First-principles data

beta-WB in Cmcm was studied in r²SCAN+SOC, where its mean density of states in a window of roughly ±0.2 eV centred on E_F equals 0.381 states/eV per atom and its mean Fermi speed equals 6.686 10⁵ m/s.

Within PBEsol, YZn2Ga2 in No. 139 is found to have an elastic tensor component C33 of 135.9 GPa, an elastic tensor component C44 of 51.14 GPa, a Voigt-Reuss-Hill Poisson ratio ν_VRH of 0.288, a longitudinal sound velocity v_l (polycrystalline) of 4.593 km s⁻¹, a polycrystalline shear wave velocity of 2.505 km s⁻¹ and a Debye temperature from elastic constants of 320.0 K.

PtAg3 in P63/mmc was studied in EAM (force field), where its elastic tensor component C44 equals 30.82 GPa, its Voigt-Reuss-Hill Poisson ratio ν_VRH equals 0.360, its longitudinal sound velocity v_l (polycrystalline) equals 3.790 km s⁻¹, its polycrystalline shear wave velocity equals 1.771 km s⁻¹ and its Debye temperature from elastic constants equals 235.3 K.

Within HSE06, Al3BN2P2 in No. 6 is found to have a computed band gap E_g of 0.7 eV.

Within PBEsol, SrZn2GaSi in I4mm is found to have a mean density of states in a window of roughly ±0.2 eV centred on E_F of 0.239 states/eV per atom, a VRH shear modulus G of 50.33 GPa, a VRH Young's modulus of 121.1 GPa, an elastic tensor component C11 of 126.2 GPa, an elastic tensor component C12 of 31.83 GPa and an elastic tensor component C13 of 40.95 GPa.

Sc2GaAlN4 in No. 99 was studied in HLE17 (remark: doubtful), where its average electron effective mass equals 0.33 mₑ.

Within PBEsol, Ba3Sr3SSe3Te2 in Cm is found to have a volume per atom of 34 A^3/atom.

Cs2MgH4 in No. 139 (-1.6% uniaxial strain parallel to [100]) was studied in SevenNet-l3i5+D3(BJ) (machine-learned potential), where its volume per atom equals 19 A^3/atom. In the lab, unstrained Cs2MgH4 (Pnma) shows a volume of 23.59 Å³/atom (diffraction).

GeSi3 in No. 63 ((001)-plane biaxial strain: -2.25%) was studied in GFN1-xTB (tight binding), where its volume per atom equals 22 A^3/atom.

Within r2SCAN, InB4AsSb4 in No. 160 is found to have a density of 5.813 g/cm³, an average distance from each atom to its closest neighbor of 2.277 Å, a cell parameter a of 3.564 Å, a c lattice constant of 56.08 Å and an average distance from the B site to its 4 nearest neighbors of 2.211 Å.

CdZn3Te4 in R3m (+4.5% uniaxial strain along [11-20], other dimensions held) was studied in r2SCAN, where its strain-induced change in total energy equals 13.83 meV atom⁻¹ and its uniaxial stress (tension positive) equals 3.130 GPa.

Within PBEsol, BaPdRhGe2 in I-4m2 (on the lattice of BaCoRhGe2) is found to have an out-of-plane (c-axis) ρλ product of 13.58 10⁻¹⁶ Ω m².